Simulation summary

Cd4Te3Se [P-43m, #215], +3% (111) biaxial strain
functional: Stillinger-Weber (force field)
remark: without LO-TO splitting
highest zone-center phonon frequency: 220 cm-1

FeB-type TiSi [Pnma, #62], P = 2 GPa
functional: DFT (PBE)
longest distance from Si to its first shell of neighbours: 2.755 Å
change in volume: -1.336 %

monoclinic InNbO4
functional: DFT (PBEsol)
volume: 12.0 Å³/atom
measured: volume 11.96 Å³/atom (diffraction)

InAlO3 [R3m], -3% biaxial strain in the (11-20) plane, other dimensions held
functional: DFT (PBEsol)
energy relative to the unstrained cell: 30.25 meV/atom
mean in-plane stress, positive in tension: -15.22 GPa

Pt3VO4F3 [R3]
functional: PBE+U
net magnetic moment: 0.00 μB/atom

Cs2BrI [P4/mmm, #123]
functional: DFT (PBE)
remark: without LO-TO splitting
highest zone-center phonon frequency: 70 cm-1

Zn2As2O7 [C2/m, #12]
functional: DFT (PBE)
volume: 12.5 Å³/atom
measured: Zn2As2O7 (C2/c): volume 12.13 Å³/atom (240 K, diffraction)

Mg2Zn3O5 [I-4m2, #119], P = 6 GPa
functional: MACE-MPA-0+D3(BJ) (machine-learned potential)
volume: 11.5 Å³/atom

CsCl-type RuAl
functional: r2SCAN meta-GGA
remark: doubtful
mean Fermi velocity: 5.815 10⁵ m/s

MnZnTe2 [Cm, #8], +1.5% (010) biaxial strain, out-of-plane dimension fixed
functional: DFT (PBE)
mean distance to the nearest neighbour: 2.704 Å
shortest distance from Zn to its first shell of neighbours: 2.701 Å
longest distance from Zn to its first shell of neighbours: 2.713 Å

InGaN2 [P3m1, #156], P = 6 GPa
functional: DFT (PBE)
mean electron effective mass: 0.06 m_e

cubic perovskite CsMnF3, keeping the CsCdF3 lattice
functional: HSE06 hybrid DFT
largest spin moment on one atom: 4.394 μB
measured: unstrained CsMnF3 (Pm-3m): ordered moment 4.77 μB (for Mn, 10 K, neutron powder diffraction)